Measurements on unstrained LiNbO3 (ferroelectric, congruent, R3c) find an optical gap of 3.94 eV (UV-VIS absorption). GW (G0W0 from HSE06) predicts that ilmenite-type LiNbO3 [R-3] (+2.25% uniaxial strain along [1-100]) has a calculated band gap of 6.31 eV.